Calculations on Co1 F4 Mg1 (space group Cmmm, no. 65) with revTPSS yield a largest spin moment on one atom of 2.707 μB.
With GFN1-xTB (tight binding), we obtain for zinc-blende aluminum monophosphide (space group F$\bar{4}$3m, no. 216) a volume of 21.5 Å³ per atom.
With MACE-MPA-0 (machine-learned potential), we obtain for Hf2 Nb1 O8 Zr1 (space group Cmmm, no. 65) a volume of 12.8 Å³ per atom.
With DFT-PBE, we obtain for C1 Si1 Sn2 (space group P3m1, no. 156) (+2.4% uniaxial strain along [0001]) a computed band gap of 0.00 eV.
With DFT (r2SCAN), we obtain for O6 Ru1 Ti1 V2 (space group R3, no. 146) a net moment of 0.40 μB per atom.
With PET-OMAD-S (machine-learned potential), we obtain for Bi3 Br2 Ca6 Cl1 (space group P31m, no. 157) a bulk modulus of 26 GPa.
Calculations on Pb4SSeTe2 (space group Pmm2) (+1.6% biaxial strain in the (001) plane) with DFT-PBE yield a hole mass (harmonic mean over directions) of 0.134 m_e, an energy relative to the unstrained cell of 4.052 meV/atom and a mean in-plane stress, positive in tension of 1.238 GPa.
With DFT (r2SCAN), we obtain for Al1 Fe2 Mn1 (space group I4/mmm, no. 139) (+1.5% biaxial strain in the (100) plane) (remark: doubtful) a highest zone-centre vibration of the computed cell of 382.7 cm⁻¹ and a mean in-plane stress, positive in tension of -6.765 GPa.
With DFT-PBEsol, we obtain for Cu1 Ti1 (space group R$\bar{3}$m, no. 166) a lattice constant a of 2.654 Å, a lattice constant c of 13.55 Å, a density of 6.718 g/cm³ and a mean distance to the nearest neighbour of 2.654 Å. In experiments on Cu1 Ti1 (amorphous), the density is 6.25 g/cm³.
Calculations on molybdenum mononitride (space group P6$_3$/mmc, no. 194) (-0.8% biaxial strain in the (0001) plane) with DFT-PBEsol yield a volume of 9.7 Å³ per atom. Experimentally, unstrained MoN (P63mc) has a volume of 10.01 Å³/atom (diffraction).
Calculations on C5 Ti4 W1 (space group R$\bar{3}$m, no. 166) (+3% biaxial strain in the (10-10) plane) with PET-OMAD-S (machine-learned potential) yield a volume of 10.3 Å³ per atom.
With PBE+D4+U, we obtain for Mg3 S2 Se1 (space group I$\bar{4}$m2, no. 119) a volume of 23.5 Å³ per atom.
Calculations on Co2 Ir1 (space group Immm, no. 71) with PET-OMat-S (machine-learned potential) yield a shear modulus (Hill average) of 130.8 GPa, a Young's modulus (Hill average) of 273.5 GPa, a Poisson's ratio (Hill average) of 0.046, a longitudinal speed of sound in a polycrystal of 4.370 km/s, a transverse speed of sound in a polycrystal of 3.015 km/s and an elastic Debye temperature of 427.5 K.
Calculations on Cd3 Pd1 (space group Pm$\bar{3}$m, no. 221) (+3% uniaxial strain along [001], other dimensions held) with PET-OMAD-S (machine-learned potential) (remark: without LO-TO splitting) yield a top optical phonon of 157 cm⁻¹.
Calculations on Hf4WC5 (space group R-3m) with DFT (r2SCAN) yield a computed band gap of 0.00 eV.
Calculations on BaAl2ZrO6 (space group I-42m) with SevenNet-l3i5 (machine-learned potential) yield a volume of 11.0 Å³ per atom.
With DFT-PBEsol, we obtain for MnP-type platinum monosilicide (+2% uniaxial strain along [010]) a longest distance from Pt to its first shell of neighbours of 2.906 Å and a mean transverse strain of -0.685 %.
Calculations on Co3 Rh1 (space group P2$_1$/m, no. 11) with SevenNet-l3i5 (machine-learned potential) yield a lowest optical phonon at the zone centre (negative if imaginary) of 94.12 cm⁻¹.
Calculations on Ag2 In1 O5 Sb1 (space group P4mm, no. 99) with PW91 yield a volume of 15.4 Å³ per atom.
Calculations on Cl1 Cu1 Lu1 N1 (space group P3m1, no. 156) with HSE06+D3(BJ) yield a computed band gap of 3.14 eV.
With DFT (r2SCAN), we obtain for Sn2GeSi3N8 (space group Pm) (+2.4% uniaxial strain along [001]) a longest distance from N to its first shell of neighbours of 2.021 Å.
With DFT-PBE, we obtain for Si8 Ti3 Zr1 (space group C222, no. 21) a density of states within about 0.4 eV of the Fermi level of 0.342 states/eV per atom.
With DFT-PBEsol, we obtain for hafnium zirconate (space group P$\bar{4}$m2, no. 115) (+0.5% biaxial strain in the (001) plane) a volume of 11.0 Å³ per atom.
Calculations on C1 Si4 (space group C2/m, no. 12) with PET-OMat-S (machine-learned potential) yield a bulk modulus of 111 GPa.